According to DFT (LDA), Ba2Sc2CuAgSe6 (space group Pm) (remark: doubtful: it includes the strain energy of another functional's geometry) has an E_f of -1.55 eV per atom.

At the hybrid DFT (HSE06) level, hexagonal Mn3Cu4Ge2 (space group P-62m, hexagonal) shows a net magnetization of 1.27 μB/atom.

According to PBE0, substitutional Cu on the Ag site (CuAg) in lenaite (AgFeS2) (1 in every 16 substituted) has a calculated largest gap near EF of 2.508 eV, a calculated energy gap between occupied and unoccupied states of 2.508 eV, a net spin magnetic moment per cell of 0.000 μB and a maximum local spin moment of 3.737 μB. Measurements on AgFeS2 (I-42d) find a band gap of 0.88 eV (nanostructure, optical measurements on nanowire ensembles).

At the SevenNet-0+D3(BJ) (machine-learned potential) level, Y4Si3GeO14 (space group P21) shows a V/N of 12.5 Å³ per atom.